First-principles data

| Formula | Space group | System | Functional | Remark | Top optical phonon [cm-1] | measured |
|---|---|---|---|---|---|---|
| BaCa2I6 | R-3m | - | rVV10 | without LO-TO splitting | 201 | - |
| Ta3NbRe2 | P4/mmm | - | r2SCAN | without LO-TO splitting | 239 | - |
| W2Ti | Cmcm | - | r2SCAN | without LO-TO splitting | 284 | - |
| CoNb2 | I4/mmm, no. 139 | - | N12 | without LO-TO splitting | 217 | - |
| CuNiCo | Imm2, no. 44 | - | PBEsol | without LO-TO splitting | 268 | - |
| α-VSr2O4 | - | +3% (001) biaxial strain, out-of-plane dimension fixed | r2SCAN | without LO-TO splitting | 511 | unstrained VSr2O4 (tetragonal K2NiF4-type, I4/mmm): highest zone-centre phonon = 612 cm⁻¹ (ceramic, 13 K, infrared reflectivity) |
| Pt2ZrS2Te4 | P3m1, no. 156 | (0001) in-plane biaxial strain of +2.25% | rVV10 | without LO-TO splitting | 263 | - |
| BaMgBiBr | R-3m | - | PBEsol | without LO-TO splitting | 233 | - |